First-principles data

## scheelite-type lutetium orthovanadate, biaxially strained by -2.4% in the (110) plane
r2SCAN results
remark: without LO-TO splitting
maximum zone-center phonon frequency (no LO-TO splitting): 867 1/cm
measured: unstrained LuVO4 (I41/a): highest zone-centre phonon = 830 cm⁻¹ (Raman)

## zinc orthovanadate [P-1]
r2SCAN results
remark: without LO-TO splitting
maximum zone-center phonon frequency (no LO-TO splitting): 908 1/cm